crystal & space group & system & theory & remark & result & measured \\
\hline
antifluorite Na$_2$S & - & - & r²SCAN & - & volume 22.9 Å3/atom & volume 23.39 Å³/atom (diffraction) \\
CuAs2O6 & C2/m & (021) surface & r2SCAN+U & - & surface energy γ 0.86 J/m^2 & - \\
Sc$_4$C$_3$ & I$\bar{4}$3d & - & HISS & - & HISS-predicted energy gap 1.37 eV; calculated smallest vertical gap relative to the band gap E$_g$, both from HISS 0.00 eV & - \\
Zn$_2$MgO$_3$ & Imm2 & - & r2SCANh & - & net magnetization 0.00 μB/atom & - \\
BiAu$_3$N$_{20}$O$_{56}$ (011) surface & P$\bar{1}$ & - & r2SCAN+rVV10 & perhaps lowered by a distortion & surface energy γ 0.27 J/m^2 & - \\
MoLuO$_4$ & P2/c & - & r²SCAN & - & volume 11.7 Å3/atom & - \\
YCo2GaC & Cmcm & - & r²SCAN & - & volume 13.7 Å3/atom & - \\
Zr3Cd & Pm-3m & no spin & r2SCAN+rVV10 & - & heat of formation -0.09 eV per atom & - \\